* MoAs<sub>2</sub> (C2/m), biaxial ε<sub>∥</sub> = -2%, (010) plane: DFT (PBEsol) atomic volume 16.2 A^3/atom [lab value: unstrained MoAs2 (C2): volume 16.77 Å³/atom (diffraction)]
* PdNi<sub>2</sub>BiIn<sub>6</sub> (Pm): DFT (PBEsol) mean density of states in a window of roughly ±0.2 eV centred on E<sub>F</sub> 0.461 states/eV per atom